DFT results

| crystal | symmetry | system | theory | remark | net magnetization [Bohr magnetons per atom] | experiment |
|---|---|---|---|---|---|---|
| Sc3Co2Ga | P4/mmm | ε = -3.6% along [001], all other strain components zero | HSE06 | - | 0.24 | - |
| MnRh | Pm-3m | - | r²SCAN | not the ground state | 0.00 | - |
| Mg2Sc2MoWO8 | C2/m | ε = +1.5% along [010], all other strain components zero | HSE06 | not the ground state | 0.00 | - |
| TiV2CN2 | P3m1 | - | BEEF-vdW | - | 0.15 | - |
| ordered VS1.5Se0.5 | Pm | - | OFR2 | - | 0.34 | - |
| Mn2CoGe | F-43m | (001) plane strained biaxially by -1% | WC | doubtful | 0.63 | unstrained Mn2CoGe (F-43m): saturation moment per atom = 0.7475 μB (polycrystal, 5 K, SQUID) |
| CrFePd8Au2 | Fmmm | - | v2-sregTM | not the ground state | 0.60 | - |
| BaCo2O6 | P-31m | - | PBEsol+SOC | - | 0.44 | - |